CHGNet 0.3.0 (machine-learned potential) gives delta-WN in P-6m2 a C44 of 69.87 GPa, a Poisson's ratio νH in the Hill approximation of 0.401, a polycrystalline longitudinal elastic wave velocity vl of 5.254 km s⁻¹, a transverse elastic wave velocity in the polycrystal of 2.138 km s⁻¹ and a θD from the mean sound velocity of 330.2 K.

DFT-PBEsol predicts that cubic perovskite SrCoO3 in Pm-3m (-2% biaxial strain in the (111) plane) has a magnetization M of 0.49 μB/atom. When unstrained SrCoO3 (cubic perovskite, Pm-3m) is measured, the saturation moment per atom is 0.5 μB.